Computed values

Q: What does vdW-DF3-opt2 give for CsCl-type IrLu?
A: The spin moment of Ir is 0.00 μB.

Task: estimate the BLYP result for IrNa2O3 in C2/m, #12.
Answer: spin moment of Ir 0.45 μB
Experiment gives it an ordered moment of 0.22 μB (single crystal, for Ir, single-crystal neutron diffraction).

Task: estimate the RPBE result for B2 IrZr.
Answer: spin moment of Ir 0.00 μB

Q: What does DFT (PBE) give for IrHo in Pm-3m, #221 (remark: 4f moments left out)?
A: The spin moment of Ir is 0.00 μB.

Q: What does AM05 give for BaIrO3 in Pm-3m?
A: The spin moment of Ir is 0.00 μB.

Q: What does AM05 give for CaIrO3 in Cmcm?
A: The spin moment of Ir is 0.12 μB.

Task: estimate the PBE0 result for alpha-IrLi2O3 in C2/m, #12.
Answer: spin moment of Ir 0.52 μB
Experimentally, it has an ordered moment of 0.4 μB (for Ir, 5.9 K, neutron powder diffraction).

Task: estimate the BEEF-vdW result for rutile-type IrO2.
Answer: spin moment of Ir 0.00 μB

Task: estimate the r²SCAN+D3 result for B2 YIr in Pm-3m.
Answer: spin moment of Ir 0.20 μB